Calculated properties

r2SCAN+rVV10 predicts that the (001) surface of Lu2PoO2 (space group I4/mmm) has a surface energy of 0.77 J m-2.

r2SCAN+rVV10 predicts that the (001) surface of Ta5WPb (space group P4/nmm) has a surface energy of 0.32 J m-2.

r2SCAN+rVV10 gives a cubic ScPd3B(100) slab (space group Pm-3m) a surface energy of 1.41 J m-2.

DFT (r2SCAN) predicts that rhombohedral La3Hf5Be12 (space group R-3m) has a magnetization M of 0.03 μ_B/atom.

r2SCAN gives the SiO2(0.7 nm)/HfO2(1.8 nm)/MoC heterostructure whose capping and oxygen planes respectively contain 2 Al and 2 N atoms a threshold voltage of 0.181 V, a channel charge per unit area of 8.01 10¹²/cm² and an EWF of 4.39 eV.

r2SCAN predicts that Ge grown at 575 °C and doped with Ga to 10^19.9 cm⁻³ (remark: in holes, at the solubility limit) has a log10 of the doping limit in cm⁻³ of 20.73.

DD-r2SCANH with spin-orbit coupling predicts that tetragonal CuGa5Se8 (space group P-42m) has a theoretical E_gap of 1.64 eV.

r2SCAN+D4 gives trigonal Cd2ZnCl6 (space group P-31m) an atomic volume of 22.5 Å^3/atom.

hybrid DFT (HSE06) predicts that monoclinic SnGeO4 (space group P2/c) has a theoretical direct band gap of 3.53 eV.

DFT (r2SCAN) gives BaSiAs2 (space group C2/m) a theoretical E_gap of 1.14 eV.

PBEsol gives InP(110) + 2 O + 4 H − 1 P (structure 776035) an energy change from the start of -0.03 eV.

DFT (r2SCAN) gives Si: the Si(001) surface with 2 Sn and 2 H added, structure 906c4e an energy change from the start of -3.38 eV.

DFT (PBEsol) gives orthorhombic ZrRuSi (space group Pnma) an atomic volume of 15.8 Å^3/atom. Measurements on ZrRuSi (P-62m) find a volume of 15.78 Å³/atom (diffraction).

r2SCAN+rVV10 gives orthorhombic Tl2PdSe2 (space group Pbam) a magnetization M of 0.00 μ_B/atom.

r2SCAN+rVV10 predicts that trigonal PbGeTeO6 (space group P312) has an atomic volume of 13.6 Å^3/atom.

DFT (PBE) gives hexagonal BaRh2 (space group P6/mmm) a magnetization M of 0.40 μ_B/atom.

an estimate of Eu²⁺'s light (r2SCAN+U ΔSCF and a learned potential's force constants, scaled to measurement) gives CaGeN2 (space group I-42d) an estimated Eu²⁺ 5d–4f emission energy of 2.23 eV.

B3LYP-D3(BJ) saddle energies with OrbMol vibrations in transition-state theory and a hole-coating simulation predicts that Ge(iPr)Cl2(N(C(C)C)C(C)CF), 400 °C has a log₁₀ of the saturation dose for coating the hole, in Pa·s of 4.60.

r2SCAN+rVV10 predicts that Tl2Sn2S5 (space group C2/c) has a formation energy per atom of -0.51 eV per atom.

DFT (r2SCAN) predicts that a tetragonal TbCo2Si2(001) slab (space group I4/mmm) (different cut, spin-unpolarized) has a surface energy of 1.94 J m-2.

the study of a defect (r2SCAN, against HSE06's band edges) predicts that interstitial H in NaLiO2 (space group P63/mmc) has a formation energy of the defect with the Fermi level at mid-gap, under growth conditions that favour it of 0.92 eV.

DFT (r2SCAN) gives tetragonal MgBeSi (space group P4/nmm) a calculated density of 2.28 g/cc, an atomization energy per atom of 3.39 eV per atom and a DOS(E_F) of 0.182 per eV per atom.

r2SCAN+rVV10 predicts that tetragonal magnesium indium selenide (space group I-4) has a magnetization M of 0.00 μ_B/atom.

r2SCAN+U predicts that LaMn2O6 (space group P-31m) has a calculated density of 5.21 g/cc, a formation energy with respect to competing phases of 57 meV/atom and a DOS(E_F) of 0.57 per eV per atom.